Calculated properties

ZrSnSi2O8 (space group I-4) ((1,1) superlattice) was studied in SCAN (remark: doubtful: it includes the strain energy of another functional's geometry), where its E_f equals -2.9 eV/atom.
Within vdW-DF-cx, ordered HfZr0.5Ti0.5CSi (space group Pm) ((1,1) superlattice) (remark: doubtful: it includes the strain energy of another functional's geometry) is found to have an E_f of -0.8 eV/atom.
Within rSCAN, TiWSi2O8 (space group Imm2) ((1,1) superlattice) (remark: doubtful: it includes the strain energy of another functional's geometry) is found to have an E_f of -2.7 eV/atom.
CaLaCu2Ge4 (space group Amm2) was studied in r2SCAN meta-GGA, where its E_f equals -0.6 eV/atom.
PdNiSi (space group P4/nmm) was studied in r2SCAN+rVV10, where its E_f equals -0.7 eV/atom.
NbAl (space group P4/mmm) was studied in BEEF-vdW, where its E_f equals -0.3 eV/atom.
ZrNbC (space group P3m1) ((1,1) superlattice) was studied in SCAN+rVV10, where its E_f equals -0.6 eV/atom.
Within TM, MgAuB4 (space group P6/mmm) ((1,1) superlattice) is found to have an E_f of 0.2 eV/atom.
ordered Ba0.5Sr0.5NiZnGe2 (space group C222) was studied in DFT-LDA (remark: doubtful: it includes the strain energy of another functional's geometry), where its E_f equals -0.4 eV/atom.
Within DFT-LDA, TiTaCo (space group Fmmm) (remark: doubtful: it includes the strain energy of another functional's geometry) is found to have an E_f of -0.3 eV/atom.
Mg2YGe2 (space group I4/mmm) was studied in PET-OMat-S (machine-learned potential), where its E_f equals -0.4 eV/atom.
Within vdW-DF-cx, V4PdIn (space group Cmmm) (remark: doubtful: it includes the strain energy of another functional's geometry) is found to have an E_f of -0.1 eV/atom.
ScCu2Ga3 (space group P6/mmm) was studied in GGA-PBEsol, where its E_f equals -0.3 eV/atom.
HfZrZnN (space group Amm2) ((1,1) superlattice) was studied in r2SCAN meta-GGA, where its E_f equals -1.1 eV/atom.
Within GGA-PBEsol, SiSe2 (space group I-42d) is found to have an E_f of -0.4 eV/atom. Measurements on SiSe2 (Ibam) find a formation enthalpy of -180 kJ/mol (298 K, thermochemical tables).
Within RPA@r2SCAN, NaAgCdS2 (space group P3m1) is found to have an E_f of -0.8 eV/atom.
Ni4GeSi (space group P4/mmm) was studied in MACE-MPA-0 (machine-learned potential), where its E_f equals -0.3 eV/atom.
TiNbMoRu4Ag (space group P4mm) ((2,2) superlattice) was studied in BLYP (remark: doubtful: it includes the strain energy of another functional's geometry), where its E_f equals -0.1 eV/atom.
fluorite-type CuAl2 was studied in HSE06 hybrid DFT, where its E_f equals -0.2 eV/atom. Experiment gives CuAl2 (I4/mcm) a formation enthalpy of -9.75 kcal/mol (298 K).
MoP (space group P63/mmc) was studied in RPA@r2SCAN, where its E_f equals -0.6 eV/atom.
Within PBEsol+D3(BJ), ordered Ba0.5Sr0.5InSnH (space group Pc) ((2,2) superlattice) (remark: doubtful: it includes the strain energy of another functional's geometry) is found to have an E_f of -0.5 eV/atom.
Ta2NiRh (space group P2/m) ((4,4) superlattice) was studied in r2SCAN meta-GGA, where its E_f equals -0.3 eV/atom.
Within r2SCAN meta-GGA, Zr8TeSe2S (space group Cm) (1 + 1 superlattice) is found to have an E_f of -1.0 eV/atom.
Within DFT-LDA, Ni3Bi (space group Pm-3m) is found to have an E_f of 0.1 eV/atom.
CrTi2HfC2N2 (space group Cm) ((2,2) superlattice) was studied in MACE-MPA-0 (machine-learned potential), where its E_f equals -1.1 eV/atom.
Within GGA-PBEsol, CoNiCuAl3 (space group Pmma) (2 + 2 superlattice) is found to have an E_f of -0.5 eV/atom.
Pb3SnSe2S2 (space group Pmm2) ((1,1) superlattice) was studied in DFT-LDA (remark: doubtful: it includes the strain energy of another functional's geometry), where its E_f equals -0.5 eV/atom.
CaYSeS (space group P4/mmm) ((1,1) superlattice) was studied in HSE06 hybrid DFT, where its E_f equals -2.1 eV/atom.
Within r2SCAN meta-GGA, Fe3Cd (space group Pm-3n) is found to have an E_f of 0.3 eV/atom.
Within MS2, BaCaHg2Ge2 (space group P-3m1) (1 + 1 superlattice) (remark: doubtful: it includes the strain energy of another functional's geometry) is found to have an E_f of -0.6 eV/atom.
TaVIr2 (space group P4/mmm) ((4,4) superlattice) was studied in GGA-PBEsol, where its E_f equals -0.5 eV/atom.
Within DFT-LDA, Pt4CoNi (space group P4/nmm) ((2,2) superlattice) is found to have an E_f of -0.1 eV/atom.